Calculated properties

Crystal & Symmetry & Case & Theory & Result & observed \\
\hline
CdZn2Se3 & No. 156 & uniaxial [11-20] strain of +1.5% & r2SCAN meta-GGA & a 4.092 Å; unit-cell edge length c 20.32 Å; D_calc 5.352 g/cm³; average nearest-neighbor distance 2.485 Å; shortest Cd–neighbor distance in the first coordination shell 2.605 Å; maximum distance from Cd to its first-shell neighbors 2.644 Å & - \\
MnFePtNi & No. 47 & (010) in-plane biaxial strain of +2.4% & GGA-PBE & a 3.753 Å; cell length b 3.648 Å; unit-cell edge length c 3.888 Å; D_calc 11.37 g/cm³; average nearest-neighbor distance 2.617 Å; shortest Pt–neighbor distance in the first coordination shell 2.617 Å & - \\
RuMo4 & No. 139 & - & GGA-PBE & a 2.709 Å; unit-cell edge length c 21.33 Å; D_calc 10.29 g/cm³; average nearest-neighbor distance 2.709 Å; shortest Ru–neighbor distance in the first coordination shell 2.709 Å; maximum distance from Ru to its first-shell neighbors 2.721 Å & - \\
InGaSe3 & No. 12 & - & r2SCAN meta-GGA & a 16.55 Å; cell length b 4.001 Å; unit-cell edge length c 7.756 Å; D_calc 5.595 g/cm³; average nearest-neighbor distance 2.562 Å; conventional-cell β 103.1 degrees & - \\
Hf3ZrSe8 & Amm2 & - & GGA-PBEsol & a 4.570 Å; cell length b 9.118 Å; unit-cell edge length c 13.27 Å; D_calc 7.560 g/cm³; average nearest-neighbor distance 2.652 Å; shortest Se–neighbor distance in the first coordination shell 2.645 Å & - \\
Hf3SnO8 & No. 21 & - & r2SCAN meta-GGA & a 5.617 Å; cell length b 10.52 Å; unit-cell edge length c 5.616 Å; D_calc 7.831 g/cm³; average nearest-neighbor distance 2.050 Å & - \\
TaSi3C2Ge2 & No. 156 & - & r²SCAN+rVV10 & a 2.999 Å; unit-cell edge length c 15.21 Å; D_calc 6.090 g/cm³; average nearest-neighbor distance 2.124 Å & - \\
MnSn2O5 & No. 63 & - & PBE+U & a 4.003 Å; cell length b 10.65 Å; unit-cell edge length c 10.56 Å & - \\
LiNbO3-type LiTaO3 & - & (11-20) in-plane biaxial strain of -2.4% & GGA-PBEsol & a 5.054 Å; unit-cell edge length c 13.41 Å; D_calc 7.778 g/cm³; average nearest-neighbor distance 1.918 Å; shortest O–neighbor distance in the first coordination shell 1.896 Å; maximum distance from O to its first-shell neighbors 2.279 Å & unstrained LiTaO3 (R3c): a = 5.153, c = 13.781 Å (diffraction); unstrained LiTaO3 (trigonal (3m), R3c): density = 7.46 g/cm³ (single crystal) \\
LuSbPNF2 & No. 6 & - & GGA-PBE & a 7.079 Å; cell length b 3.767 Å; unit-cell edge length c 8.314 Å; D_calc 5.742 g/cm³; average nearest-neighbor distance 2.152 Å; conventional-cell β 97.83 degrees & - \\
LaRu2P2 & No. 139 & - & r2SCAN meta-GGA & a 4.026 Å; unit-cell edge length c 10.96 Å; D_calc 7.536 g/cm³; average nearest-neighbor distance 2.506 Å; shortest Ru–neighbor distance in the first coordination shell 2.317 Å; maximum distance from Ru to its first-shell neighbors 2.317 Å & a = 4.025, c = 10.662 Å (ThCr2Si2-type tetragonal, powder X-ray diffraction) \\
PbBi2Se4 & - & two-dimensional (2D) nanosheet & r2SCAN meta-GGA & a 4.208 Å; average nearest-neighbor distance 2.946 Å; height difference Δz between the highest and lowest atoms 10.60 Å; shortest Pb–neighbor distance in the first coordination shell 3.059 Å; maximum distance from Pb to its first-shell neighbors 3.059 Å & - \\
WMo3S4Se4 & P3m1 & -1.5% uniaxial strain along [11-20] & PBE+D3(BJ) & a 3.207 Å; unit-cell edge length c 24.91 Å; D_calc 6.918 g/cm³; average nearest-neighbor distance 2.448 Å; shortest Mo–neighbor distance in the first coordination shell 2.396 Å; maximum distance from Mo to its first-shell neighbors 2.527 Å & - \\
Na4LiCoO4 & No. 31 & - & PBE+U & a 7.086 Å; cell length b 6.354 Å; unit-cell edge length c 5.964 Å & - \\
Rb2Pd3Se4 & No. 70 & (001) in-plane biaxial strain of -1.5% & GGA-PBEsol & a 6.253 Å; cell length b 10.91 Å; unit-cell edge length c 27.35 Å; D_calc 5.737 g/cm³; average nearest-neighbor distance 2.709 Å; shortest Se–neighbor distance in the first coordination shell 2.449 Å & Rb2Pd3Se4 (Fddd): a = 6.353, b = 11.076, c = 27.092 Å (powder X-ray diffraction, on the paper's own axes) \\
Mg2ZnO3 & No. 187 & uniaxial [1-100] strain of +2.4% & GGA-PBE & a 3.567 Å; unit-cell edge length c 12.84 Å; D_calc 3.874 g/cm³; average nearest-neighbor distance 2.040 Å; shortest Mg–neighbor distance in the first coordination shell 2.039 Å; maximum distance from Mg to its first-shell neighbors 2.154 Å & - \\
In3PAsSb & No. 8 & (001) in-plane biaxial strain of -2.4% & GGA-PBE & a 14.30 Å; cell length b 4.323 Å; unit-cell edge length c 12.74 Å; D_calc 5.314 g/cm³; average nearest-neighbor distance 2.636 Å; shortest P–neighbor distance in the first coordination shell 2.562 Å & - \\
PbAl2HfO6 & No. 121 & at a pressure of 5 GPa & GGA-PBEsol & a 5.167 Å; unit-cell edge length c 7.555 Å; D_calc 8.818 g/cm³; average nearest-neighbor distance 1.983 Å; shortest O–neighbor distance in the first coordination shell 1.889 Å; maximum distance from O to its first-shell neighbors 2.103 Å & - \\
SnSi4Ge5 & No. 8 & uniaxial [001] strain of +1.6% & GGA-PBEsol & a 13.28 Å; cell length b 3.994 Å; unit-cell edge length c 9.957 Å; D_calc 4.309 g/cm³; average nearest-neighbor distance 2.430 Å; shortest Ge–neighbor distance in the first coordination shell 2.396 Å & - \\
CaB2SnO6 & R-3 & at 6 GPa & GGA-PBEsol & a 4.838 Å; unit-cell edge length c 15.59 Å; D_calc 4.358 g/cm³; average nearest-neighbor distance 1.536 Å; shortest O–neighbor distance in the first coordination shell 1.376 Å; maximum distance from O to its first-shell neighbors 1.376 Å & CaB2SnO6 (nordenskioldine, R-3) at ambient pressure: a = 4.85 Å; CaB2SnO6 (nordenskiöldine, dolomite type, R-3) at ambient pressure: density = 4.2 g/cm³ (natural mineral) \\
Pd2NiCd & No. 25 & without spin polarization & DFT-LDA & a 2.768 Å; cell length b 4.368 Å; unit-cell edge length c 4.651 Å; D_calc 11.34 g/cm³; average nearest-neighbor distance 2.652 Å & - \\
V2WMoS8 & No. 187 & uniaxial [1-100] strain of +1% & PBE+D3(BJ) & a 3.168 Å; unit-cell edge length c 23.64 Å; D_calc 5.190 g/cm³; average nearest-neighbor distance 2.372 Å; shortest S–neighbor distance in the first coordination shell 2.342 Å; maximum distance from S to its first-shell neighbors 2.412 Å & - \\
Mg6CuMnO8 & No. 123 & - & PBE+U & a 4.273 Å; unit-cell edge length c 8.595 Å & - \\
ZrWAl6 & C2/m & +1% biaxial strain in the (001) plane & GGA-PBEsol & a 9.490 Å; cell length b 3.883 Å; unit-cell edge length c 7.666 Å; D_calc 5.632 g/cm³; average nearest-neighbor distance 2.705 Å; shortest W–neighbor distance in the first coordination shell 2.681 Å & - \\
La2CoNi7Zn2 & No. 187 & - & GGA-PBEsol & a 5.037 Å; unit-cell edge length c 7.782 Å; D_calc 8.531 g/cm³; average nearest-neighbor distance 2.497 Å; shortest Zn–neighbor distance in the first coordination shell 2.437 Å; maximum distance from Zn to its first-shell neighbors 2.453 Å & - \\
V6Mo2FeO18 & C2 & - & PBE+U & a 12.95 Å; cell length b 5.807 Å; unit-cell edge length c 11.25 Å; conventional-cell β 117.6 degrees & - \\
kyanite (Al2SiO5) & - & uniaxial [001] strain of +3% & GGA-PBE & a 5.594 Å; cell length b 7.181 Å; unit-cell edge length c 8.173 Å; D_calc 3.492 g/cm³; average nearest-neighbor distance 1.740 Å; shortest O–neighbor distance in the first coordination shell 1.640 Å & Al2SiO5 (P-1): a = 7.12, b = 7.848, c = 5.574 Å (single crystal, single-crystal X-ray diffraction, on the paper's own axes); unstrained Al2SiO5 (kyanite, P-1): density = 3.62 g/cm³ (single crystal) \\
Cu3Se2Te & No. 156 & (0001) in-plane biaxial strain of +1% & GGA-PBEsol & a 4.000 Å; unit-cell edge length c 17.80 Å; D_calc 6.411 g/cm³; average nearest-neighbor distance 2.433 Å; shortest Te–neighbor distance in the first coordination shell 2.507 Å; maximum distance from Te to its first-shell neighbors 2.644 Å & - \\
TiPt3Si3Ge & No. 6 & uniaxial [010] strain of +2% & GGA-PBEsol & a 5.551 Å; cell length b 3.640 Å; unit-cell edge length c 6.125 Å; D_calc 10.60 g/cm³; average nearest-neighbor distance 2.448 Å; shortest Ti–neighbor distance in the first coordination shell 2.518 Å & - \\
VW3 & No. 65 & - & r2SCAN meta-GGA & a 3.127 Å; cell length b 4.463 Å; unit-cell edge length c 8.750 Å; D_calc 16.38 g/cm³; average nearest-neighbor distance 2.663 Å; shortest W–neighbor distance in the first coordination shell 2.642 Å & - \\
Cd6HgTe7 & R3m & +1.5% uniaxial strain along [0001] & GGA-PBE & a 4.674 Å; unit-cell edge length c 81.58 Å; D_calc 5.708 g/cm³; average nearest-neighbor distance 2.876 Å; shortest Te–neighbor distance in the first coordination shell 2.873 Å; maximum distance from Te to its first-shell neighbors 2.897 Å & - \\
Te & No. 221 & - & DFT-LDA & a 3.137 Å; D_calc 6.864 g/cm³; average nearest-neighbor distance 3.137 Å & Te (hexagonal-rhombohedral, P3121): density = 6.25 g/cm³ \\